Calculated properties

- hexagonal Nb2Co3Ga [#194]: DFT (r2SCAN) cell volume per atom 13.7 Å^3/atom
- orthorhombic YMn2B6 [#71]: DFT (r2SCAN) cell volume per atom 9.1 Å^3/atom
- monoclinic Na2Pb3S4 [#15]: r2SCAN+rVV10 cell volume per atom 31.5 Å^3/atom
- monoclinic CaLaCoNbO6 [#7]: hybrid DFT (HSE06) cell volume per atom 12.3 Å^3/atom
- hexagonal Zr2Mo3Co [#194]: DFT (r2SCAN) cell volume per atom 17.2 Å^3/atom
- SrP [P-62m]: DFT (r2SCAN) cell volume per atom 28.5 Å^3/atom [observed: volume 28.14 Å³/atom (diffraction)]
- 4H-barium ruthenate, no spin: DFT (r2SCAN) cell volume per atom 13.5 Å^3/atom [observed: BaRuO3 (R-3m): volume 13.78 Å³/atom (diffraction)]
- tetragonal lithium scandate [#141]: DFT (r2SCAN) cell volume per atom 10.1 Å^3/atom
- cubic Y12Al3O5 [#230]: DFT (r2SCAN) cell volume per atom 22.7 Å^3/atom
- hexagonal MnPdAs [#189]: DFT (r2SCAN) cell volume per atom 16.1 Å^3/atom
- monoclinic AgCd2InS4 [#8]: r2SCAN+rVV10 cell volume per atom 24.6 Å^3/atom
- hexagonal PtTi3N2 [#194]: DFT (r2SCAN) cell volume per atom 11.6 Å^3/atom
- Hf3CuO [Cmcm]: DFT (r2SCAN) cell volume per atom 15.8 Å^3/atom
- tetragonal PrMn2Si2C [#123]: DFT (r2SCAN) cell volume per atom 14.7 Å^3/atom
- cubic Ni2Zn3Si [#227]: DFT (r2SCAN) cell volume per atom 12.4 Å^3/atom
- orthorhombic TlOH·H2O [#36]: rev-vdW-DF2 cell volume per atom 11.7 Å^3/atom
- GdVO4 [I41/amd]: r2SCAN+U cell volume per atom 13.8 Å^3/atom [observed: volume 13.86 Å³/atom (293 K, diffraction)]
- orthorhombic Ac2Ge2Te [#65]: r2SCAN+rVV10 cell volume per atom 29.5 Å^3/atom
- Ti2AlN MAX phase: DFT (r2SCAN) cell volume per atom 13.1 Å^3/atom
- tetragonal Pr2Co3OsGe4 [#115]: DFT (r2SCAN) cell volume per atom 17.3 Å^3/atom
- orthorhombic Ba4P2O [#64]: DFT (r2SCAN) cell volume per atom 31.9 Å^3/atom
- α-dicobalt silicide: revTPSS cell volume per atom 10.2 Å^3/atom [observed: volume 10.89 Å³/atom (diffraction)]
- TlSe-type thallium indium disulfide: r2SCAN+rVV10 cell volume per atom 25.3 Å^3/atom [observed: TlInS2 (P63/mmc): volume 23.63 Å³/atom (diffraction)]
- monoclinic Ba2SiTe4 [#11]: r2SCAN+rVV10 cell volume per atom 37.1 Å^3/atom